B3LYP+D4 predicts that Rb-site K in monoclinic RbCOF₃ [#14] (1 in 8) has a computed widest gap in the density of states around E<sub>F</sub> of 8.528 eV and a computed E<sub>LUMO</sub> − E<sub>HOMO</sub> of 8.528 eV.
AM05 gives BST50 [Amm2] a computed widest gap in the density of states around E<sub>F</sub> of 1.767 eV and a computed E<sub>LUMO</sub> − E<sub>HOMO</sub> of 1.767 eV. In experiments on Ba0.5Sr0.5TiO3 (alloy, Pm-3m), the optical gap is 3.96 eV (film).
PBE0 predicts that the point defect Si<sub>N</sub> (next to 3 Al and 1 Sc) in ordered Sc<sub>0.5</sub>Al<sub>0.5</sub>N [R3m] (1 in 14) (remark: doubtful) has a computed widest gap in the density of states around E<sub>F</sub> of 2.137 eV.
PBEsol predicts that In<sub>2</sub>GaAlAs<sub>2</sub>P<sub>2</sub> [P1] has a computed widest gap in the density of states around E<sub>F</sub> of 0.545 eV and a computed E<sub>LUMO</sub> − E<sub>HOMO</sub> of 0.545 eV.
B3LYP gives M'-yttrium tantalate [P2/c] a computed widest gap in the density of states around E<sub>F</sub> of 5.933 eV and a computed E<sub>LUMO</sub> − E<sub>HOMO</sub> of 5.933 eV. In the lab, it shows a band gap of 5.1 eV (powder, absorption edge and luminescence excitation).
r2SCAN+D3(BJ)-ATM predicts that Ga<sub>6</sub>P<sub>5</sub>As [Cm] has a computed widest gap in the density of states around E<sub>F</sub> of 0.897 eV and a computed E<sub>LUMO</sub> − E<sub>HOMO</sub> of 0.897 eV.
PBEsol predicts that GeSi9 [R3m] has a computed widest gap in the density of states around E<sub>F</sub> of 0.418 eV and a computed E<sub>LUMO</sub> − E<sub>HOMO</sub> of 0.418 eV.
B3LYP gives Al4HfTiO10 [Amm2] a computed widest gap in the density of states around E<sub>F</sub> of 5.086 eV and a computed E<sub>LUMO</sub> − E<sub>HOMO</sub> of 5.086 eV.